Calculated properties

compound & symmetry & functional & remark & result & measured \\
\hline
FeCoNi & Imm2 & MACE-MPA-0 (machine-learned potential) & - & G_VRH 72.20 GPa; VRH Young's modulus 190.0 GPa & FeCoNi (Fm-3m): shear modulus = 60 GPa (polycrystal), Young's modulus = 162 GPa (polycrystal) \\
InGa2As3 & Cm & GFN1-xTB (tight binding) & - & G_VRH 24.55 GPa; VRH Young's modulus 64.88 GPa & - \\
MoSiO4 & Cmmm & MACE-MPA-0 (machine-learned potential) & - & G_VRH 82.39 GPa; VRH Young's modulus 220.6 GPa; Hill-averaged Poisson ratio 0.339 & - \\
PdAu2AgCu2Sn2 & Pm & PET-OMAD-S (machine-learned potential) & - & G_VRH 27.12 GPa; VRH Young's modulus 75.28 GPa; highest zone-center phonon frequency of the computed cell 179.4 cm⁻¹; formation energy referenced to the Pm phases of Pd3AgCu2Sn2 and Au3AgCu2Sn2 -12.05 meV per atom; Hill-averaged Poisson ratio 0.388; isotropic aggregate V_P 3.475 km s⁻¹ & - \\
Rb2CaHfSe4 & C2/m & PET-MAD-S 1.6 (machine-learned potential) & - & G_VRH 26.72 GPa; VRH Young's modulus 65.52 GPa & - \\
SnWO4 & I41md & PET-OMat-S (machine-learned potential) & doubtful: the cell is unstable against strain in DFT & G_VRH 74.83 GPa; VRH Young's modulus 199.3 GPa; Hill-averaged Poisson ratio 0.332; isotropic aggregate V_P 6.042 km s⁻¹; polycrystalline shear wave velocity 3.033 km s⁻¹; elastic Debye temperature θ_D 436.7 K & - \\
YAlO3 & R32 & MACE-MPA-0 (machine-learned potential) & - & G_VRH 75.20 GPa; VRH Young's modulus 197.1 GPa; C11 305.6 GPa; C12 140.6 GPa; C13 114.1 GPa; C33 234.0 GPa & - \\
HfSiO4 & Pmn21 & MACE-MPA-0+D3(BJ) (machine-learned potential) & - & G_VRH 127.1 GPa; VRH Young's modulus 323.4 GPa; Hill-averaged Poisson ratio 0.273; isotropic aggregate V_P 7.392 km s⁻¹; polycrystalline shear wave velocity 4.132 km s⁻¹; elastic Debye temperature θ_D 634.3 K & HfSiO4 (I41/amd): Young's modulus = 297 GPa (powder, nanoindentation) \\
SnPbPCl & P2/m & PBEsol & doubtful & G_VRH 22.50 GPa; VRH Young's modulus 58.34 GPa; Hill-averaged Poisson ratio 0.296; isotropic aggregate V_P 3.523 km s⁻¹; polycrystalline shear wave velocity 1.896 km s⁻¹; elastic Debye temperature θ_D 212.7 K & - \\
Ti2Nb2C3N & I4/mmm & PET-OMAD-S (machine-learned potential) & - & G_VRH 164.8 GPa; VRH Young's modulus 409.9 GPa; highest zone-center phonon frequency of the computed cell 663.8 cm⁻¹; formation energy referenced to the P4/mmm phases of TiNbN2 and TiNbC2 -7.493 meV per atom; Hill-averaged Poisson ratio 0.244; isotropic aggregate V_P 8.560 km s⁻¹ & - \\
ScAlIn2O6 & R3 & SevenNet-l3i5+D3(BJ) (machine-learned potential) & - & G_VRH 74.18 GPa; VRH Young's modulus 195.3 GPa; highest zone-center phonon frequency of the computed cell 635.8 cm⁻¹; formation energy referenced to the R32 phases of ScInO3 and AlInO3 -1.409 meV per atom; Hill-averaged Poisson ratio 0.316; isotropic aggregate V_P 6.925 km s⁻¹ & - \\
Ga2AlBAs4 & Pm & GFN1-xTB (tight binding) & - & G_VRH 36.00 GPa; VRH Young's modulus 92.74 GPa; highest zone-center phonon frequency of the computed cell 543.4 cm⁻¹ & - \\